Simulation summary

TcNi2B2 (C2/m) / r2SCAN / incompressibility: 279 GPa
NiCr2S4 (C2/m) / r2SCAN / incompressibility: 81 GPa
Mn2Fe4O3(PO4)3 (C2/c) / r2SCAN+U / incompressibility: 147 GPa
Fe2N (Pbcn) / PBEsol / incompressibility: 260 GPa; vs measured: bulk modulus = 162 GPa (ζ)
YPO4 (Pnma) / r2SCAN / incompressibility: 32 GPa; vs measured: YPO4 (zircon, I41/amd): bulk modulus = 132 GPa (ultrasound)
BaTi18N18 (P4/mmm) / r2SCAN / incompressibility: 165 GPa
NiCrF6 (R-3) / r2SCAN+rVV10 / incompressibility: 52 GPa
MnNiCu2Al2 (P4/mmm) / r2SCAN / incompressibility: 139 GPa
CrAl15C12 (R3m) / PBEsol / incompressibility: 164 GPa
Hf3CdB4 (P-6m2) / r2SCAN / incompressibility: 169 GPa
Cr2BC (Cmcm) / r2SCAN / incompressibility: 268 GPa
Y4Cu3WO12 (P21212) / r2SCAN+U / incompressibility: 136 GPa